Computed values

HgO6Sb2 (space group No. 162) was studied in WC (remark: doubtful: it includes the strain energy of another functional's geometry), where its formation enthalpy equals -1.20 eV/atom.

Within LDA, GaIn3Sb4 (space group No. 8) (remark: doubtful: it includes the strain energy of another functional's geometry) is found to have a formation enthalpy of -0.08 eV/atom.

Sn4TeSe3 (space group Pm-3m) was studied in PET-MAD-S 1.6 (machine-learned potential), where its formation enthalpy equals -0.36 eV/atom.

SiTa2 (space group No. 140) was studied in PET-OMAD-S (machine-learned potential), where its formation enthalpy equals -0.61 eV/atom. In experiments on it, the formation enthalpy is -30.7 kcal/mol (298 K).

Within r²SCAN, GeMg2O8SiZn2 (space group No. 8) is found to have a formation enthalpy of -2.35 eV/atom.

N2TaV (space group No. 174) was studied in LAK (remark: doubtful: it includes the strain energy of another functional's geometry), where its formation enthalpy equals -1.20 eV/atom.

Al4As4GaInSb2 (space group No. 8) was studied in PW91 (remark: doubtful: it includes the strain energy of another functional's geometry), where its formation enthalpy equals -0.35 eV/atom.

B2H8Mg (space group No. 102) was studied in PET-OMat-S+D3(BJ) (machine-learned potential), where its formation enthalpy equals -0.22 eV/atom.

As6Cs9In2K3 (space group No. 6) was studied in r²SCAN+D3(BJ)-ATM (remark: doubtful: it includes the strain energy of another functional's geometry), where its formation enthalpy equals -0.57 eV/atom.

A sheet of AgP2VSe6 (space group C2) (1 layer) was studied in LDA (remark: doubtful: it includes the strain energy of another functional's geometry), where its formation enthalpy equals -0.17 eV/atom.

Within PBEsol, Cu2Rh (space group No. 139) is found to have a formation enthalpy of 0.09 eV/atom.

Within r²SCAN, BeO (space group P42/mnm) is found to have a formation enthalpy of -3.00 eV/atom. Experimentally, BeO (P63mc) has a formation enthalpy of -609.4 kJ/mol (298 K, Kubaschewski thermochemical tables).